Calculated properties

Crystal & Space group & System & expt. & Functional & Remark & Computed energy gap [eV] \\
\hline
Cu2TiO3 & P4/mmm & - & - & HSE06 hybrid DFT & - & 3.38 \\
BiO2 & Pna21 & - & BiO2 (C2/c): optical gap 2.0 eV (at an unstated temperature) & HSE06 hybrid DFT & - & 2.26 \\
Bi5 F1 N4 O19 Pb1 & P1 & no spin & - & optB86b-vdW & - & 1.39 \\
HfBe2 & P63/mmc & - & - & r2SCAN meta-GGA & - & 0.00 \\
(C$_{6}$H$_{8}$ON$_{5}$)(NO$_{3}$) & P$\bar{1}$ & - & - & HSE06 hybrid DFT & - & 4.24 \\
double perovskite Ba$_{2}$YSbO$_{6}$ & Fm$\bar{3}$m & - & - & HSE06 hybrid DFT & - & 5.73 \\
As4 P2 Pd3 & Pca2$_{1}$ & - & - & r2SCAN meta-GGA & - & 0.00 \\
spinel ZnGa2O4 & Fd-3m & - & - & HSE06 hybrid DFT & - & 4.39 \\
As2 Mg1 Sn1 & Pna2$_{1}$ & - & - & r²SCAN+rVV10 & - & 1.10 \\
Mg3In2Si3O12 & Pnma & - & - & HSE06 hybrid DFT & - & 5.47 \\
Ga1 K1 Ta4 Te4 & Immm & - & - & HSE06 hybrid DFT & - & 0.00 \\
BeAl2SnN4 & Pmc21 & - & - & HSEsol & - & 3.89 \\
S3 Sc1 Y1 & Pnma & - & - & evGW0 & - & 3.47 \\
I5 In1 Sn2 & Cmcm & - & - & HSE06 hybrid DFT & - & 1.51 \\
Mn1 O3 Sr1 & Pnma & - & Mn1 O3 Sr1 (4H hexagonal perovskite, P63/mmc): band gap 2.5 eV (film, UV-Vis transmission) & r²SCAN+rVV10 & - & 2.80 \\
Ag2 Ge1 Hg1 Se2 Te2 & C2 & - & - & HSE06 hybrid DFT & - & 0.58 \\
Ag1 C1 Na1 O3 & Ibca & - & - & r2SCAN meta-GGA & - & 2.40 \\
KTaN2 & R-3m & - & KTaN2 (Pbca): band gap 2.5 eV (powder, diffuse reflectance) & HSE06 hybrid DFT & - & 2.07 \\
ordered BeSe$_{0.5}$S$_{0.5}$ & Pna2$_{1}$ & - & - & HSE06 hybrid DFT & - & 4.31 \\
Ca2 Cl4 I1 Li1 & P$\bar{1}$ & - & - & HSE06 hybrid DFT & - & 6.13 \\
MoCoB & Pnma & - & - & HSE06 hybrid DFT & - & 0.00 \\
Bi1 Ge1 O6 Sb1 & P312 & - & - & HSE06 hybrid DFT & - & 3.74 \\
Al2 Dy5 Lu3 Os2 & F$\bar{4}$3m & - & - & r2SCAN meta-GGA & 4f levels left out & 0.00 \\
As6 N1 P17 Sn12 Zn12 & P1 & - & - & r²SCANh & - & 1.12 \\